Task: estimate the GGA-PBEsol result for Al1 B2 In1 N4 (Pm, #6) (ε = -2.25% along [001], all other strain components zero).
Answer: computed smallest direct gap 2.324 eV

Task: estimate the r²SCAN result for Al3 As2 In1 Sb2 (R3m, #160).
Answer: formation energy -0.36 eV/atom

Q: What does r²SCAN give for O6 Pb1 Sr1 Te1 (P312, #149) (under +1.5% shear between [0001] and [11-20]) (remark: without LO-TO splitting)?
A: The highest zone-center phonon frequency is 675 cm-1.

Task: estimate the EAM (force field) result for Pt3Au2 (R-3m).
Answer: shear modulus (Hill average) 41.15 GPa, Young's modulus (Hill average) 114.9 GPa, elastic constant C11 237.7 GPa, elastic constant C12 150.2 GPa, elastic constant C13 147.6 GPa and elastic constant C33 309.0 GPa

Q: What does r²SCAN give for Ga1 In1 N2 (R3m, #160) (remark: without LO-TO splitting)?
A: The highest zone-center phonon frequency is 701 cm-1.

Q: What does PET-MAD-S 1.6 (machine-learned potential) give for Al1 Mo1 Rh2 (P4/mmm, #123)?
A: The elastic constant C44 is 135.6 GPa, the Poisson's ratio (Hill average) is 0.270, the longitudinal speed of sound in a polycrystal is 6.022 km/s, the transverse speed of sound in a polycrystal is 3.383 km/s and the elastic Debye temperature is 466.0 K.

Q: What does rVV10 give for Pt3 S1 Se4 Te1 (P3m1, #156) ((0001) plane strained biaxially by -1%)?
A: The density of states within about 0.2 eV of the Fermi level is 0.284 states/eV per atom, the energy relative to the unstrained cell is 1.884 meV/atom and the mean in-plane stress, positive in tension is -1.439 GPa.

Task: estimate the r²SCAN result for Ga2STe2 (Cc).
Answer: hole mass (harmonic mean over directions) 0.463 m_e and highest zone-centre vibration of the computed cell 373.1 cm⁻¹

Task: estimate the evGW@r²SCAN result for Hf3 O8 Sr2 (C2/m, #12).
Answer: computed band gap 7.07 eV

Task: estimate the rSCAN result for KNbO3 (P4mm).
Answer: computed band gap 2.03 eV

Q: What does rSCAN give for Al1 Mg3 (Pm-3m, #221)?
A: The density of states within about 0.2 eV of the Fermi level is 0.383 states/eV per atom.

Task: estimate the r²SCAN result for As1 Fr1 Na2 O4 (I-42m, #121).
Answer: volume 17.3 Å³/atom

Task: estimate the r²SCAN result for In4PAsSb2 (R3m) (at 2 GPa).
Answer: lattice constant a 4.388 Å, lattice constant c 43.12 Å, density 5.602 g/cm³, mean distance to the nearest neighbour 2.648 Å, shortest distance from In to its first shell of neighbours 2.545 Å and longest distance from In to its first shell of neighbours 2.802 Å

Task: estimate the HSE06+D3(BJ) result for orthorhombic CuGeO3 ((001) plane strained biaxially by -1%) (remark: not the ground state; without LO-TO splitting).
Answer: highest zone-center phonon frequency 900 cm-1
When unstrained CuGeO3 (Pmma) is measured, the highest zone-centre phonon is 879 cm⁻¹ (Raman scattering).

Task: estimate the MACE-MPA-0 (machine-learned potential) result for KRb3Cl4F4 (Amm2) (+1.8% shear strain between [001] and [100]) (remark: without LO-TO splitting).
Answer: highest zone-center phonon frequency 387 cm-1

Task: estimate the r²SCAN result for O4 Sn3 Sr1 (P-62c, #190).
Answer: computed band gap 2.00 eV

Q: What does PET-OMat-S (machine-learned potential) give for Al1 C2 Zr1 (P4/mmm, #123)?
A: The shear modulus (Hill average) is 108.3 GPa, the Young's modulus (Hill average) is 271.0 GPa, the elastic constant C11 is 374.6 GPa, the elastic constant C12 is 90.68 GPa, the elastic constant C13 is 101.5 GPa and the elastic constant C33 is 304.2 GPa.

Task: estimate the GGA-PBEsol result for WC-type MoP (+1.5% (0001) biaxial strain, out-of-plane dimension fixed).
Answer: resistivity times mean free path, ρλ (in the basal plane) 12.66 10⁻¹⁶ Ω m², resistivity times mean free path, ρλ (along c) 9.128 10⁻¹⁶ Ω m², energy relative to the unstrained cell 9.611 meV/atom and mean in-plane stress, positive in tension 6.975 GPa

Q: What does HSE give for SbNbO4 (Cmc21) (+0.8% biaxial strain in the (001) plane)?
A: The computed band gap is 3.32 eV.
Measurements on unstrained SbNbO4 (Pna21) find a band gap of 3.1 eV (powder, diffuse reflectance).

Q: What does rVV10 give for Br2 Ga1 I1 (P-1, #2)?
A: The mean electron effective mass is 0.87 m_e.

Task: estimate the r²SCAN result for Cs2PbGeBr6 (R-3) (at 3 GPa).
Answer: lowest optical phonon at the zone centre (negative if imaginary) 14.38 cm⁻¹

Q: What does GGA-PBEsol give for S1 Sc2 (P-3m1, #164)?
A: The density of states within about 0.2 eV of the Fermi level is 0.953 states/eV per atom and the mean Fermi velocity is 2.222 10⁵ m/s.

Q: What does MEAM (force field) give for Mn5 Ni1 (P-62m, #189)?
A: The elastic constant C44 is 38.52 GPa, the Poisson's ratio (Hill average) is 0.356, the longitudinal speed of sound in a polycrystal is 5.158 km/s, the transverse speed of sound in a polycrystal is 2.440 km/s and the elastic Debye temperature is 354.7 K.

Task: estimate the PBEsol on HSE06 bands + SOC result for Al1 Ga1 P2 (P-4m2, #115).
Answer: electron mobility at 300 K (mean over directions) 239.8 cm²/(V s), electron mobility at 300 K (in the basal plane) 190.4 cm²/(V s), electron mobility at 300 K (along c) 338.8 cm²/(V s), hole mobility at 300 K (mean over directions) 140.8 cm²/(V s), hole mobility at 300 K (in the basal plane) 143.3 cm²/(V s) and hole mobility at 300 K (along c) 135.9 cm²/(V s)

Task: estimate the mBEEF result for N4 Ti3 W1 (Pmm2, #25) (remark: doubtful: it includes the strain energy of another functional's geometry).
Answer: formation energy -1.30 eV/atom

Task: estimate the SG4 result for ZnTiN2 (I-42d).
Answer: mean electron effective mass 0.69 m_e

Q: What does MS1 give for In1 La1 O3 (P2_1/m, #11)?
A: The computed band gap is 2.81 eV.

Task: estimate the DFT-LDA result for Pd4Au (C2/m).
Answer: density of states within about 0.2 eV of the Fermi level 1.669 states/eV per atom

Q: What does HSE12s give for N1 Ti2 (P-3m1, #164) (remark: doubtful: the cell is unstable against strain in DFT)?
A: The elastic constant C44 is 51.21 GPa, the Poisson's ratio (Hill average) is 0.298, the longitudinal speed of sound in a polycrystal is 8.230 km/s, the transverse speed of sound in a polycrystal is 4.413 km/s and the elastic Debye temperature is 639.8 K.

Q: What does r²SCAN+SOC give for C4 Hf1 Si2 W1 (P3m1, #156)?
A: The computed band gap is 0.00 eV.

Task: estimate the r²SCAN+D3(BJ) result for Mo3SSe4Te (Cm) (-2.4% biaxial strain in the (100) plane).
Answer: volume 20.4 Å³/atom

Q: What does GFN1-xTB (tight binding) give for rocksalt TiC (Fm-3m, #225) (ε = +1.5% along [110], all other strain components zero)?
A: The energy relative to the unstrained cell is 3.098 meV/atom and the uniaxial stress, positive in tension is 6.517 GPa.